Crystal, Space group, Case, measured, Functional, Remark, Result
monoclinic SnAu2BaS2Se2, "C2, #5", -, -, r2SCAN meta-GGA, -, shear sound speed (polycrystalline) 1.268 km s⁻¹; θ_D from the mean sound velocity 139.1 K
half-Heusler SnPdHf, -, biaxially strained by +2.4% in the (111) plane, unstrained SnPdHf (F-43m): a = 6.299 Å (diffraction), r2SCAN meta-GGA, -, cell length a 6.385 Å; mass per unit volume 10.31 g/cc; nearest-neighbor distance averaged over all atoms 2.711 Å; shortest Sn–neighbor distance in the first coordination shell 2.725 Å; longest Sn bond length in the first coordination shell 2.778 Å; out-of-plane strain normal to (111) -1.672 %
orthorhombic intermetallic CaLaIn4, "Imm2, #44", -, -, DFT (PBEsol), -, lowest Γ-point phonon frequency excluding acoustic modes (imaginary reported as negative) 35.80 cm^-1
ceria (CeO2), "Fm-3m, #225", "under biaxial strain of +1.5% in the (111) plane, other dimensions fixed", "unstrained CeO2 (fluorite, Fm-3m): highest zone-centre phonon = 465 cm⁻¹", PET-OMat-S+D3(BJ) (machine-learned potential), without LO-TO splitting, highest Γ-point phonon frequency 409 cm^-1
tetragonal strontium cobalt arsenide SrCo2As2, "I4/mmm, #139", -, -, r2SCAN meta-GGA, -, lowest Γ-point phonon frequency excluding acoustic modes (imaginary reported as negative) 111.9 cm^-1
monoclinic Ge2SnS4, "C2/m, #12", -, -, PET-OMAD-S (machine-learned potential), -, Hill shear modulus 25.07 GPa; VRH-averaged elastic modulus E 63.47 GPa; highest Γ-point phonon frequency of the simulation cell 294.2 cm^-1; ν_H 0.266; longitudinal sound velocity v_l (polycrystalline) 4.260 km s⁻¹; shear sound speed (polycrystalline) 2.405 km s⁻¹
In4NAs3, P3m1, -, -, HSE06 hybrid DFT, -, mean atomic volume 25 Å^3/atom
pyrochlore Ti2Lu2O7, "Fd-3m, #227", at a pressure of 4.5 GPa, -, MACE-MPA-0 (machine-learned potential), -, mean atomic volume 11 Å^3/atom